{"compound": "AuCoIn", "space_group": "P63/mmc", "method": "DFT (PBEsol)", "magnetization M [μB/atom]": 0.23}
{"compound": "monoclinic SrFe2SiO6", "space_group": "C2", "method": "r2SCAN meta-GGA", "magnetization M [μB/atom]": 0.00}
{"compound": "CsCl-type CoFe", "method": "DFT (PBEsol)", "magnetization M [μB/atom]": 2.25, "expt.": "saturation moment per atom 2.5 μB (ordered CsCl type, 298 K, atomically ordered, approximate value)"}
{"compound": "Rh2Ni", "space_group": "P-3m1", "method": "DFT-LDA", "magnetization M [μB/atom]": 0.09}
{"compound": "rhombohedral SbFeO3", "space_group": "R3c", "system": "ferromagnetic", "method": "LDA+U", "magnetization M [μB/atom]": 1.00}
{"compound": "rhombohedral sodium gadolinium sulfide", "space_group": "R-3m", "method": "DFT-LDA", "magnetization M [μB/atom]": 1.75, "expt.": "saturation moment per atom 1.8 μB (powder, 0.5 K, SQUID magnetometry)"}
{"compound": "ZnNi3O4", "space_group": "R-3m", "system": "+1% biaxial strain in the (0001) plane", "method": "mBJ", "magnetization M [μB/atom]": 0.00}
{"compound": "rhombohedral EuPbSeTe", "space_group": "R3m", "system": "ε_biax = -1.5% in the (0001) plane", "method": "DFT (PBEsol)", "magnetization M [μB/atom]": 1.75}
{"compound": "Na6TiV2F18", "space_group": "P-3m1", "method": "r2SCAN meta-GGA", "magnetization M [μB/atom]": 0.07}
{"compound": "cubic manganese(II) chromite", "space_group": "F-43m", "system": "ε_biax = -1% in the (001) plane", "method": "DFT (PBEsol)", "magnetization M [μB/atom]": 0.86, "expt.": "unstrained MnCr2O4 (spinel, Fd-3m): saturation moment per atom 0.171 μB (4 K)"}
{"compound": "tetragonal NiAgCo2", "space_group": "P4/mmm", "method": "DFT-LDA", "magnetization M [μB/atom]": 0.99}
{"compound": "CdCl2-type nickelous chloride", "method": "PBE+U", "magnetization M [μB/atom]": 0.67}
{"compound": "CoZnO2", "space_group": "Cm", "method": "revPBE", "magnetization M [μB/atom]": 0.00}
{"compound": "tetragonal SrMnCoAs2", "space_group": "I-4m2", "system": "ε_biax = -0.8% in the (001) plane", "method": "RPBE", "remark": "doubtful", "magnetization M [μB/atom]": 0.30}
{"compound": "tetragonal Na2MnGeS4", "space_group": "I-42m", "system": "ε_biax = -3.6% in the (110) plane", "method": "DFT-LDA", "magnetization M [μB/atom]": 0.00}
{"compound": "FeB-type manganese monoboride", "space_group": "Pnma", "system": "[100] axis strained by +2%, remaining dimensions unchanged", "method": "DFT (PBE)", "magnetization M [μB/atom]": 0.95, "expt.": "unstrained MnB (orthorhombic FeB-type, Pnma): saturation moment per atom 0.915 μB (ceramic, 5 K, SQUID magnetic hysteresis)"}